Simulation summary

AlGaInAs3(100) surface (No. 44), 10.3 Å slab | HSE06@PBE | computed band-gap energy: 1.26 eV
AlGa2N3 (No. 119), neutral Ga antisite on the Al site (GaAl), 30 atoms per supercell, pure elements as reference | SevenNet-0+D3(BJ) (machine-learned potential) | formation energy E_f: 1.89 eV
W (Im-3m), Nb substituting for W, 12.5% Nb | r2SCAN meta-GGA (remark: doubtful: the k-mesh, or the interpolation on it, may be too coarse) | N(E) within ~0.4 eV of E_F: 0.399 states/eV per atom
Cu3Pt2Co3 (No. 99) | GGA-PBEsol | unit-cell parameter a: 3.645 Å | unit cell dimension c: 7.262 Å
HgCd2S2Se (No. 156), substitutional Al impurity at the Hg site (AlHg), 1/4 substitution | GGA-PBEsol (remark: doubtful: it includes the strain energy of another functional's geometry) | energy of substitution: -1.17 eV
CuAl2 (No. 164), biaxially strained by +2% in the (0001) plane ({111} in cubic notation) | SCAN (remark: doubtful) | N(E) within ~0.4 eV of E_F: 0.287 states/eV per atom
AlN (Fm-3m), (110) surface, 5.7 Å film | DFT-LDA | electron affinity: 3.95 eV; vs experiment: AlN (P63mc): electron affinity = 1.9 eV
1T-hafnium diselenide (No. 164), 2D sheet, thickness of 2 layers | GGA-PBE | computed band-gap energy: 0.54 eV; vs experiment: HfSe2 (P-3m1): band gap = 1.13 eV (n-type)
A7 antimony, substitutional Te (TeSb), 1/32 substitution | rSCAN | N(E) within ~0.4 eV of E_F: 0.222 states/eV per atom
GeCrTe3 (No. 148), 2D sheet, thickness of 2 layers | rev-vdW-DF2 | cleavage energy: 0.33 J/m2
4H-cadmium(II) iodide, 2D sheet, 1L nanosheet | r²SCAN+D4 | electron effective mass m*: 0.47 m₀
NiCu2 (Fm-3m), Al substituting for Ni, 1 in 8 | r2SCAN meta-GGA | energy of substitution: -0.78 eV
ordered In0.75Al0.25P (No. 111), at a (001) biaxial strain of -2.4% | DFT-LDA | computed max. energy gap near E_F: 1.342 eV | computed energy gap between occupied and unoccupied states: 1.342 eV; vs experiment: In0.75Al0.25P (alloy, P63mc): band gap = 2.05 eV (nanostructure, 300 K, cathodoluminescence)
InNi2Sb (No. 31) | MACE-MPA-0 (machine-learned potential) | polycrystalline shear modulus in the Voigt-Reuss-Hill approximation: 26.78 GPa | aggregate Young's modulus Y (VRH): 73.31 GPa
alpha-SnO (P4/nmm), sheet, 1 layer | PBE+D3(BJ) | electron affinity: 2.37 eV; vs experiment: SnO (P4/nmm): electron affinity = 3.8 eV (printed film about 4 nm thick, UPS)
GeSiCSn(11-20) surface (No. 156), 5.6 Å slab | GGA-PBE (remark: doubtful: it includes the strain energy of another functional's geometry) | E_surf: 0.95 J/m2
Na3PS4 (sodium thiophosphate), slab model of the (001) surface, film thickness ~14 Å, plane indexed on the ordered lattice | r2SCAN meta-GGA | electron affinity: 3.15 eV
Cu3Sn (P63/mmc), (0001) surface, 8.5 Å film | GGA-PBE (remark: doubtful: it includes the strain energy of another functional's geometry) | E_surf: 0.95 J/m2
Na5C3N6 (Im-3m), O substituting for C, 1 in 6 | MACE-MPA-0 (machine-learned potential) | energy of substitution: 2.93 eV
wolframite-type manganese(II) tungstate(001) surface, 7.5 Å slab | GGA-PBEsol | mean distance to the closest neighbouring atom: 1.860 Å | slab thickness d between the centres of the outermost atoms: 6.812 Å | min. internuclear distance: 1.778 Å
BiSb (bismuth antimonide) (No. 10), (001) surface plane, 12.8 Å slab | PET-MAD-S 1.6 (machine-learned potential) | E_surf: 0.23 J/m2
In2YN3 (No. 63) | GGA-PBE | electron effective mass m*: 0.22 m₀
Ga6AlScO12 (No. 1), neutral vacancy on the O sublattice (VO) (site 3 of 12), periodic cell with 40 atoms | GGA-PBE | mean radial shift ⟨Δr⟩ of the defect's first neighbours (negative if inward): -0.077 Å | maximum displacement of a host atom from its unrelaxed position: 0.270 Å
Th2Al, (101) film, about 9 Å thick, with Au for the outermost Al | r2SCAN meta-GGA (remark: doubtful) | N(E) within ~0.2 eV of E_F: 1.176 states/eV per atom